Computed values

Within HSE12s, ZnAuPd (I4mm, No. 107) (remark: doubtful: it relaxed to a cell whose proportions differ from the given one's by over 8%) is found to have a density of electronic states g(E) within roughly 0.2 eV on either side of the Fermi level of 0.276 states/eV per atom and a ⟨v$_{F}$⟩ of 10.20 10⁵ m/s. Within HSE12s, Rb$_{2}$CsP (Fm$\bar{3}$m, No. 225) is found to have an elastic constant C$_{44}$ of 9.96 GPa, a ν (Hill average) of 0.312, an aggregate compressional wave velocity V$_{P}$ of 2.568 km/s, a v$_{t}$ (polycrystal) of 1.342 km/s and a Debye temperature (elastic) of 133.8 K. Within DFT (PBEsol), Zn$_{3}$Mg$_{3}$S$_{2}$Se$_{2}$Te$_{2}$ (C2, No. 5) is found to have a static dielectric constant ε$_{0}$ of 9. AlWO$_{4}$ (C2/m, No. 12) (+0.5% biaxial strain in the (010) plane) was studied in hybrid DFT (HSE06), where its lowest ω$_{opt}$(Γ) (< 0 if imaginary) equals 158.2 cm⁻¹. Within hybrid DFT (HSE06), Ga4AsSb3 (I-42m) is found to have a cell volume per atom of 27 Å³ per atom. Within hybrid DFT (HSE06), IrCoTa$_{10}$ (C2/m, No. 12) is found to have a net magnetic moment μ of 0.1 μB/atom. MnNi3S4 (P-43m) (-1.5% biaxial strain in the (110) plane) was studied in DFT (r2SCAN) (remark: without LO-TO splitting), where its highest Γ-point phonon frequency equals 441 cm⁻¹. Within hybrid DFT (HSE06), InBiS2 (C2/m) (at 4 GPa) is found to have a density of electronic states g(E) within roughly 0.4 eV on either side of the Fermi level of 0.117 states/eV per atom. AgLaCs$_{2}$I$_{6}$ (P$\bar{3}$m1, No. 164) was studied in optB88-vdW, where its cell volume per atom equals 44 Å³ per atom. GaTaY (P4/nmm, No. 129) was studied in r²SCAN+rVV10, where its density of electronic states g(E) within roughly 0.2 eV on either side of the Fermi level equals 0.492 states/eV per atom. Fr2TlScCl6 (Fm-3m) was studied in LDA (VWN), where its effective mass of electrons equals 1.50 m₀. VSi (P2$_{1}$3, No. 198) was studied in DFT (PBEsol), where its room-temperature resistivity equals 26 micro-ohm cm. Within DFT (r2SCAN), MgBaCO$_{3}$F$_{2}$ (P6$_{3}$/m, No. 176) is found to have a cell volume per atom of 12 Å³ per atom. lithium manganese dioxide (P2/c, No. 13) was studied in hybrid DFT (HSE06), where its highest spin moment of any atom equals 3.423 Bohr magnetons. Measurements on LiMnO2 (Pmmn) find an ordered moment of 3.69 μB (for Mn, 11 K, neutron powder diffraction). SrBa$_{3}$Ra$_{2}$Se$_{6}$ (Cm, No. 8) was studied in DFT (r2SCAN), where its E$_{f}$ equals -2.3 eV atom⁻¹. Within DFT (PBEsol), AlMn$_{3}$Cr$_{2}$ (P4/mmm, No. 123) is found to have a K$_{0}$ of 252 GPa. Ni$_{5}$Ge (C2/m, No. 12) was studied in DFT (PBEsol), where its cell volume per atom equals 11 Å³ per atom. CsCl-type FeV was studied in PET-OMat-S (machine-learned potential), where its E$_{f}$ equals -0.1 eV atom⁻¹. Within Stillinger-Weber (force field), Zn$_{7}$S$_{3}$Te$_{4}$ (Imm2, No. 44) (+3% shear strain between [001] and [100]) is found to have a strain energy of 2.522 meV per atom and a τ$_{shear}$ of 1.088 GPa. CoAsO$_{4}$ (C2/m, No. 12) (+1.2% biaxial strain in the (100) plane) was studied in r²SCAN+D3(BJ) (remark: without LO-TO splitting), where its highest Γ-point phonon frequency equals 671 cm⁻¹. Within TM, Sn$_{2}$Ag$_{2}$Ba (I4/mmm, No. 139) (-1.5% biaxial strain in the (100) plane) is found to have a cell volume per atom of 26 Å³ per atom. In experiments on unstrained Sn2Ag2Ba (I4/mmm), the volume is 26.26 Å³/atom (diffraction). LiZrIrNi (F-43m) was studied in r²SCAN-L, where its density of electronic states g(E) within roughly 0.2 eV on either side of the Fermi level equals 0.362 states/eV per atom and its ⟨v$_{F}$⟩ equals 3.322 10⁵ m/s. Within DFT (PBEsol), RbInS2 (I4/mcm) is found to have a reciprocal of the direction-averaged inverse hole effective mass of 0.716 m₀, a Hill shear modulus of 14.43 GPa, a VRH Young's modulus of 36.34 GPa, an elastic constant C$_{11}$ of 45.83 GPa and an elastic constant C$_{12}$ of 9.39 GPa. Within DFT (r2SCAN), Hg$_{2}$Mg$_{2}$Se$_{3}$Te (R3m, No. 160) (+2% biaxial strain in the (11-20) plane, other dimensions held) is found to have an average nearest-neighbor distance of 2.663 angstrom, a minimum first-shell distance around Se of 2.612 angstrom and a largest Se–ligand distance in the first coordination shell of 2.731 angstrom. Sn$_{2}$NiRuNb$_{2}$ (I$\bar{4}$2d, No. 122) was studied in DFT (PBEsol) (remark: without LO-TO splitting), where its highest Γ-point phonon frequency equals 249 cm⁻¹. Within PET-OMat-S+D3(BJ) (machine-learned potential), In$_{2}$IBr (P$\bar{1}$, No. 2) is found to have a lowest ω$_{opt}$(Γ) (< 0 if imaginary) of 15.77 cm⁻¹. niobium(IV) telluride (R3m, No. 160) was studied in HSEsol, where its density of electronic states g(E) within roughly 0.2 eV on either side of the Fermi level equals 0.758 states/eV per atom and its ⟨v$_{F}$⟩ equals 3.255 10⁵ m/s. Al$_{2}$N (R$\bar{3}$m, No. 166) was studied in SCAN+rVV10, where its density of electronic states g(E) within roughly 0.2 eV on either side of the Fermi level equals 0.171 states/eV per atom. Within r²SCAN+rVV10, NiCuIn (Imma) is found to have a density of electronic states g(E) within roughly 0.2 eV on either side of the Fermi level of 0.400 states/eV per atom. Within hybrid DFT (HSE06), YLiRb$_{2}$I$_{6}$ (Fm$\bar{3}$m, No. 225) (on the lattice of Cs2LiYI6) is found to have a lowest ω$_{opt}$(Γ) (< 0 if imaginary) of -25.23 cm⁻¹. HfRuVSi2 (I-4m2) was studied in DFT (PBEsol), where its E$_{f}$ equals -0.6 eV atom⁻¹. GaIn$_{2}$Sc$_{3}$N$_{6}$ (P3m1, No. 156) (+2.25% shear strain between [1-100] and [0001]) was studied in DFT (r2SCAN), where its computed minimum vertical band gap equals 1.611 eV.